Within RPBE, InVO4 (space group Cmcm) is found to have an elastic constant C33 of 121 GPa, an elastic constant C44 of 40.4 GPa and an elastic constant C66 of 34.0 GPa.
Within SCAN, monoclinic ZrO2 (space group P21/c) is found to have an elastic constant C33 of 217 GPa, an elastic constant C44 of 88.1 GPa and an elastic constant C66 of 133 GPa.
zinc-blende HgTe was studied in vdW-DF-cx, where its elastic constant C33 equals 49.1 GPa, its elastic constant C44 equals 18.4 GPa and its elastic constant C66 equals 18.4 GPa. In the lab, it shows a C44 of 21.16 GPa (single crystal, 290 K, ultrasonic).
HoPO4 (space group I41/amd, #141) was studied in optB88-vdW, where its elastic constant C33 equals 369 GPa, its elastic constant C44 equals 76.9 GPa and its elastic constant C66 equals 18.1 GPa.
Within vdW-DF-cx, antifluorite Be2B is found to have an elastic constant C33 of 257 GPa, an elastic constant C44 of 135 GPa and an elastic constant C66 of 135 GPa.
Within DFT-PBEsol, yttrium gallium oxide (Y3Ga5O12) (space group Ia-3d, #230) is found to have an elastic constant C33 of 274 GPa, an elastic constant C44 of 88.2 GPa and an elastic constant C66 of 88.2 GPa. Experimentally, Y3Ga5O12 (Ia-3d) has a C44 of 95.5 GPa (garnet).
rhenium carbide (Re2C) (space group P63/mmc, #194) was studied in r2SCAN+rVV10, where its elastic constant C33 equals 1012 GPa, its elastic constant C44 equals 272 GPa and its elastic constant C66 equals 271 GPa.
Within r2SCAN0, Ca3Ga3TaSi2O14 (space group P321) is found to have an elastic constant C33 of 242 GPa, an elastic constant C44 of 35.9 GPa and an elastic constant C66 of 43.9 GPa. When it is measured, the C33 is 218.3 GPa (4.2 K, ultrasonic pulse-echo), the C44 is 41.5 GPa (impedance and pulse-echo) and the C66 is 38.3 GPa (4.2 K, ultrasonic pulse-echo).
Within r2SCANh, orthorhombic GdAlO3 is found to have an elastic constant C33 of 405 GPa, an elastic constant C44 of 152 GPa and an elastic constant C66 of 164 GPa.
L12 FeNi3 (space group Pm-3m, #221) was studied in DFT (LDA), where its elastic constant C33 equals 349 GPa, its elastic constant C44 equals 159 GPa and its elastic constant C66 equals 159 GPa. Experiment gives it a C44 of 124 GPa (298 K).
zinc-blende CdSe (space group F-43m, #216) was studied in revTPSS, where its elastic constant C33 equals 58.0 GPa, its elastic constant C44 equals 20.5 GPa and its elastic constant C66 equals 20.5 GPa.
hcp Er was studied in DFT (r2SCAN), where its elastic constant C33 equals 88.7 GPa, its elastic constant C44 equals 31.4 GPa and its elastic constant C66 equals 29.9 GPa. When it is measured, the C33 is 84.32 GPa (hcp, 300 K, adiabatic) and the C44 is 27.53 GPa (hcp, 300 K).
Within revPBE+D3, cyanospinel K2Cd(CN)4 is found to have an elastic constant C33 of 18.7 GPa, an elastic constant C44 of 2.0 GPa and an elastic constant C66 of 2.0 GPa.
B2 NiAl (space group Pm-3m) was studied in vdW-DF3-opt2, where its elastic constant C33 equals 216 GPa, its elastic constant C44 equals 118 GPa and its elastic constant C66 equals 118 GPa. As measured, it has a C44 of 116 GPa.
Within PBE0, chalcopyrite ZnGeAs2 (space group I-42d, #122) is found to have an elastic constant C33 of 110 GPa, an elastic constant C44 of 57.1 GPa and an elastic constant C66 of 55.4 GPa.
η-Ti4Ni2O was studied in hybrid DFT (HSE06), where its elastic constant C33 equals 312 GPa, its elastic constant C44 equals 114 GPa and its elastic constant C66 equals 114 GPa.
tantalum aluminum carbide (Ta4AlC3) (space group P63/mmc, #194) was studied in BEEF-vdW, where its elastic constant C33 equals 418 GPa, its elastic constant C44 equals 140 GPa and its elastic constant C66 equals 162 GPa.
Within HSEsol, zinc-blende InSb (space group F-43m, #216) is found to have an elastic constant C33 of 71.4 GPa, an elastic constant C44 of 33.6 GPa and an elastic constant C66 of 33.6 GPa. Measurements on it find a C44 of 30.2 GPa (ZnS type, single crystal, adiabatic).
Within SCAN, theta-CuAl2 (space group I4/mcm, #140) is found to have an elastic constant C33 of 220 GPa, an elastic constant C44 of 45.7 GPa and an elastic constant C66 of 52.3 GPa.
Within MS2, cubic ZnS is found to have an elastic constant C33 of 108 GPa, an elastic constant C44 of 49.4 GPa and an elastic constant C66 of 49.4 GPa. Experimentally, it has a C44 of 44.6 GPa (sphalerite, single crystal, 298 K).
cubic KTaO3 was studied in B3LYP, where its elastic constant C33 equals 436 GPa, its elastic constant C44 equals 107 GPa and its elastic constant C66 equals 107 GPa. When KTaO3 (Pm-3m) is measured, the C44 is 109 GPa (cubic, single crystal, 298 K).
Within hybrid DFT (HSE06), O'3-NaNiO2 (space group C2/m, #12) is found to have an elastic constant C33 of 222 GPa, an elastic constant C44 of 68.8 GPa and an elastic constant C66 of 95.1 GPa.
SrIn2As2 (space group P63/mmc) was studied in DFT (r2SCAN), where its elastic constant C33 equals 99.6 GPa and its elastic constant C44 equals 30.8 GPa.
zircon-type TbVO4 was studied in PBE+U, where its elastic constant C33 equals 296 GPa, its elastic constant C44 equals 44.5 GPa and its elastic constant C66 equals 17.4 GPa. Measurements on it find a C66 of 13.1 GPa.
LuNi2B2C (space group I4/mmm) was studied in LAK, where its elastic constant C33 equals 336 GPa, its elastic constant C44 equals 62.8 GPa and its elastic constant C66 equals 156 GPa. In the lab, it shows a C33 of 306.8 GPa (77 K, ultrasonic phase method), a C44 of 59.7 GPa (77 K, ultrasonic phase method) and a C66 of 157.1 GPa (77 K, ultrasonic phase method).
rock-salt CaO was studied in LAK, where its elastic constant C33 equals 228 GPa, its elastic constant C44 equals 79.9 GPa and its elastic constant C66 equals 79.9 GPa. When CaO (Fm-3m) is measured, the C44 is 83 GPa.
cubic Sc2O3 was studied in r2SCAN+D3, where its elastic constant C33 equals 291 GPa, its elastic constant C44 equals 93.8 GPa and its elastic constant C66 equals 93.8 GPa.
rhodochrosite (MnCO3) (space group R-3c, #167) was studied in revPBE, where its elastic constant C33 equals 105 GPa, its elastic constant C44 equals 28.8 GPa and its elastic constant C66 equals 46.3 GPa. Experimentally, it has a C33 of 133 GPa (Brillouin scattering), a C44 of 44.5 GPa (Brillouin scattering) and a C66 of 66 GPa (Brillouin scattering).
B1 YbAs was studied in vdW-DF2, where its elastic constant C33 equals 116 GPa, its elastic constant C44 equals 16.7 GPa and its elastic constant C66 equals 16.7 GPa. In experiments on it, the C44 is 47 GPa (NaCl structure, single crystal, Brillouin scattering).
zinc-blende GaP was studied in DFT (r2SCAN), where its elastic constant C33 equals 142 GPa, its elastic constant C44 equals 73.2 GPa and its elastic constant C66 equals 73.2 GPa. When it is measured, the C44 is 70.47 GPa (zincblende, single crystal, 300 K, n-type, 1-8e16 cm-3).
A7 Sb was studied in revPBE+D3, where its elastic constant C33 equals 64.3 GPa, its elastic constant C44 equals 57.4 GPa and its elastic constant C66 equals 44.2 GPa. Experiment gives Sb (R-3m) a C33 of 45 GPa (single crystal, 295 K), a C44 of 39.3 GPa (single crystal, 295 K) and a C66 of 34.2 GPa (single crystal, 298 K).
312 MAX phase Ti3GeC2 was studied in optB86b-vdW, where its elastic constant C33 equals 339 GPa, its elastic constant C44 equals 139 GPa and its elastic constant C66 equals 135 GPa.